At the r2SCAN level, tetragonal strontium tungstate shows a lowest zone-centre optic mode frequency (negative when imaginary) of 74.90 1/cm, a directionally averaged lattice thermal conductivity κL at room temperature of 3.126 W/(m K), a lattice thermal conductivity κ⊥ (normal to c) at room temperature of 3.232 W/(m K), a c-axis lattice thermal conductivity at room temperature of 2.913 W/(m K) and a Tr(κL)/3 at room temperature with zero isotopic mass variance of 3.139 W/(m K). Measurements on SrWO4 (I41/a) find a thermal conductivity of 3 W/(m K) (single crystal, 298 K), a thermal conductivity of 3.133 W/(m K) (in the basal plane, 303.15 K, laser flash diffusivity with DSC specific heat) and a thermal conductivity of 2.95 W/(m K) (along c, at 303 K, by the laser flash method, on a single crystal). At the r2SCAN+rVV10 level, 1T-palladium diselenide (space group P-3m1) (external pressure of 4 GPa) shows a N(E) within ~0.2 eV of EF of 0.387 states/eV per atom and a Fermi-surface average of vF of 5.868 10⁵ m/s. According to r2SCAN, Ta2 V3 (space group Fmmm) has a volume per atom of 15 Å^3/atom. At the SevenNet-l3i5+D3(BJ) (machine-learned potential) level, Hg4 S3 Te1 (space group Amm2) shows a volume per atom of 28 Å^3/atom. According to PBEsol+U+D3(BJ)-ATM, LuScCu2O2Se2 (space group P4mm) has a lowest zone-centre optic mode frequency (negative when imaginary) of 58.27 1/cm, an average high-frequency dielectric constant of 8.417 and a static refractive index n(0) averaged over directions of 2.901. At the HISS level, Ta2O5 (tantalum(V) oxide) (space group Cmmm) shows a computed minimum direct band gap of 5.123 eV. As measured, Ta2O5 (Amm2) has a band gap of 4.0 eV (powder, diffuse reflectance). At the r2SCAN level, InGa3NAs3 (space group Pm) (+2% biaxial strain in the (010) plane) shows an a-axis lattice constant of 5.534 Å, a unit-cell parameter b of 3.818 Å, a lattice parameter c of 8.033 Å, a theoretical density of 5.506 g cm⁻³, a mean nearest-neighbour distance of 2.264 Å and a minimum distance from As to its nearest neighbors of 2.425 Å. According to r2SCAN, S3 Se1 Tl3 V1 (space group R3m) has an average high-frequency dielectric constant of 7.399 and a static refractive index n(0) averaged over directions of 2.720. At the AM05 level, Nb1 Ta1 Zr1 (space group I4mm) shows a computed band-gap energy of 0.0 eV. According to LDA, BN (boron nitride) (space group Fmm2) has a computed band-gap energy of 3.2 eV. Experiment gives BN (hexagonal, P63/mmc) a band gap of 6.4 eV (approximate). According to HISS, C2 Nb1 Ti1 (space group P-6m2) has a N(E) within ~0.2 eV of EF of 0.216 states/eV per atom and a Fermi-surface average of vF of 7.570 10⁵ m/s. At the rVV10 level, C4 O6 (space group P2_1/c) (external pressure of 2 GPa) (remark: without LO-TO splitting) shows an ω_max(Γ) of 1843 1/cm. According to HISS+SOC, Al2 P1 Sb1 (space group R3m) (lattice parameters set to Ga2PSb values) has a computed band-gap energy of 0.9 eV. At the vdW-DF-C09 level, Cr1 Nb2 Ru1 (space group Fm-3m) (remark: doubtful) shows a Fermi-surface average of vF of 3.416 10⁵ m/s. At the HSE06 level, BaPdCuGa (space group R3m) (remark: doubtful: it includes the strain energy of another functional's geometry) shows a formation energy from the elements of -0.5 eV/atom. At the PET-OMAD-S (machine-learned potential) level, Pb2 S1 Se1 (space group P4/mmm) shows a volume per atom of 27 Å^3/atom. According to PBEsol, Co3NiAl4 (space group Im-3m) has a volume per atom of 11 Å^3/atom. At the HSE12s level, Ca2 H5 Ir1 (space group I4mm) (remark: doubtful) shows an effective mass of electrons of 0.58 m_0. According to r2SCAN+D3(BJ), In1 Sb1 Se1 Te2 (space group C2/m) has a mean Se–neighbor distance (6 nearest neighbors) of 3.000 Å. At the GFN1-xTB (tight binding) level, Al5As4Sb (space group R3m) shows a volume per atom of 22 Å^3/atom. At the PBEsol level, Al1 N4 Sc2 Y1 (space group Cmmm) (remark: doubtful: the gap is so narrow that the bands may be crossed or inverted) shows a computed minimum direct band gap of 0.142 eV. According to optB88-vdW, Ca4 Ge1 Te5 (space group I4) has a formation energy from the elements of -1.5 eV/atom. According to optB86b-vdW, Al1 Ni2 Si2 (space group P-3m1) has a volume per atom of 13 Å^3/atom. At the PET-MAD-S 1.6 (machine-learned potential) level, BaSn2S3 (space group P-3m1) shows a lowest zone-centre optic mode frequency (negative when imaginary) of -45.03 1/cm. At the HSE06 level, Ni2 Pb1 Sc2 (space group Immm) shows a formation energy from the elements of -0.5 eV/atom. According to WC, Y3 Zr1 (space group Pm-3m) has a computed band-gap energy of 0.0 eV. At the SevenNet-l3i5 (machine-learned potential) level, Ge3 Pt4 Si1 (space group Pmm2) (remark: doubtful: it relaxed to a cell whose proportions differ from the given one's by over 8%) shows a formation energy from the elements of 0.3 eV/atom. According to evGW@r2SCAN, chalcopyrite zinc tin arsenide (space group I-42d) (ε_biax = -0.5% in the (001) plane) has a computed band-gap energy of 0.7 eV. Experiment gives unstrained ZnSnAs2 (I-42d) a band gap of 0.7 eV (polycrystal, thermal gap from Arrhenius slope of high-temperature conductivity). At the HSE06 level, C1 N1 Zr2 (space group Pnnm) shows a volume per atom of 12 Å^3/atom. At the PBEsol level, Cd1 In1 Sr1 (space group C2/m) (remark: without LO-TO splitting) shows an ω_max(Γ) of 141 1/cm. According to LDA+U, Ni4 O8 Si1 Sn1 (space group F-43m) (external pressure of 4 GPa) has a volume per atom of 9 Å^3/atom. According to PBEsol+D3(BJ), Cu1 Mg1 P1 (space group F-43m) has a hole effective mass mh* harmonically averaged over directions of 0.239 m_0, an arithmetic mean of the Voigt and Reuss shear moduli of 47.12 GPa, an isotropic Young's modulus in the Voigt–Reuss–Hill (VRH) scheme of 121.8 GPa, an elastic stiffness constant C11 of 155.7 GPa and an elastic stiffness constant C12 of 69.12 GPa.